DFT results

1. Ge2SiO6 (P4_2/mnm), (101) slab: r2SCAN surface formation energy 1.41 J/m^2
2. KNb13O33 (P1): r2SCAN net spin moment 0.00 μ_B/atom
3. Sc4CoSb4 (P-43m): r2SCAN site magnetic moment (max.) 1.17 Bohr magnetons, saturation magnetization 0.00 T, absolute spin polarisation at the Fermi level 0.00 %, energy by which FM order is favored over the best competing order -4 meV per magnetic atom
4. LiLaOTe (P4/nmm), (001) slab: HSE06, as a correction to r2SCAN+rVV10 HSE06 ionization potential of the most stable surface 4.80 eV, electron affinity (EA) from the HSE06 hybrid functional 1.84 eV
5. Cs3AgSn4 (P-4m2): r2SCAN+rVV10 surface energy weighted by Wulff facet area fractions 0.28 J/m^2, area fraction of the dominant facet family in the Wulff shape 44 %, Wulff shape flatness 1, elongation of the crystal's equilibrium form 1.85, formation energy ΔEf for a 5 nm crystallite -0.211 eV per atom
6. Ba16HgPt7O24 (P-1), no spin: HSE06 calculated electronic band gap 1.40 eV
7. Li6Cd2ZnSi3Se12 (Pmn2_1): r2SCAN+rVV10 calculated electronic band gap 2.48 eV
8. Nb3Co2Au3 (P2/m), (001) slab: r2SCAN (remark: on (001), next to Au) dissociative adsorption barrier of gas-phase H2O (r2SCAN) 1.69 eV, r²SCAN barrier height ΔE‡ for dissociating adsorbed H2O 1.93 eV, r2SCAN TS energy for H2O dissociation relative to the gas-phase molecule and clean surface 1.69 eV, DFT-r2SCAN energy of side-by-side H2O dissociation products 1.41 eV
9. GdCu8Cd3GaGe3Te4Se12 (Cm): r2SCANh crystallographic density Dx 5.84 g/cc, energy relative to competing phases 49 meV/atom
10. TiS3 (P2_1/m), (201) slab: r2SCAN+rVV10 surface formation energy 0.34 J/m^2
11. Ta4Os4Ir4Zn3Al (P-43m): r2SCAN crystallographic density Dx 17.30 g/cc, energy relative to competing phases 58 meV/atom, atomization energy per atom 6.80 eV per atom, DOS(EF) 0.63 per eV per atom
12. HgV2O6 (P-1): HSE06, on the structure from r2SCAN+rVV10 ε∞ (HSE06) 4.52
13. Li2SnO3 (C2/m): G₀W₀@r2SCAN (with r2SCAN's spin-orbit coupling added) smallest direct bandgap in single-shot GW (G₀W₀) with spin–orbit effects 6.17 eV, lowest direct bandgap relative to the fundamental bandgap (one-shot GW with spin-orbit interaction) 0.15 eV
14. Y13HfGe7Se7 (R3): HSE06 net spin moment 0.00 μ_B/atom
15. Sn2SiSe4 (Pnma), (100) slab: r2SCAN surface formation energy 0.10 J/m^2
16. NaBiTeSe (R3m): r2SCAN+rVV10 cell volume per atom 29.2 Å³ per atom
17. Sc6Ti7N12 (R-3): r2SCAN net spin moment 0.00 μ_B/atom
18. B2SO6 (Ibam), (001) slab: r2SCAN+rVV10 surface formation energy 0.28 J/m^2
19. LiB32P32 (P-43m): r2SCAN+rVV10 net spin moment 0.00 μ_B/atom
20. Li2PbO2 (C2/c): HSE06 calculated direct band gap 3.21 eV, calculated Eg^SOC 3.04 eV
21. Co7Ge2 (P2_1/m), (103) slab: r2SCAN WF 4.78 eV
22. Mg2CdTe3 (Cmc2_1): r2SCAN+rVV10 cell volume per atom 33.8 Å³ per atom
23. Ru2NbO6 (C2/m): r2SCAN (remark: the magnetic order is undecided) site magnetic moment (max.) 0.70 Bohr magnetons, saturation magnetization 0.00 T, absolute spin polarisation at the Fermi level 0.00 %
24. CaWO4 (I4_1/a): r2SCAN cell volume per atom 13.0 Å³ per atom; vs experiment: volume = 13.02 Å³/atom (298 K, diffraction)
25. AlB2-type LuB2 (P6/mmm), (0001) surface: r2SCAN WF 3.34 eV
26. Mg2PdF6 (P42/mnm): r2SCAN B0 103 GPa
27. Ni7Ti9O24 (R3): r2SCAN (remark: the magnetic order is undecided) site magnetic moment (max.) 1.62 Bohr magnetons, saturation magnetization 0.12 T, energy by which FM order is favored over the best competing order -2 meV per magnetic atom
28. CaIn2S4 (Cccm): r2SCAN+rVV10 cell volume per atom 23.9 Å³ per atom; vs experiment: CaIn2S4 (Fd-3m): volume = 22.33 Å³/atom (diffraction)
29. Ba3Mg4Si4 (Immm), (100) surface: r2SCAN surface formation energy 0.69 J/m^2
30. orthorhombic Cr2Mo3O12: HSE06 calculated direct band gap 4.16 eV
31. Cu2MgSnS4 (I-42m): a fit to the RPA's screening (on r2SCAN's bands) inverse range of the dielectric screening 1.24 Å⁻¹
32. monoclinic CoGe (C2/m), (31-1) slab: PET-MAD MLIP molecular adsorption energy of H2 (MLIP-relaxed structures) -0.55 eV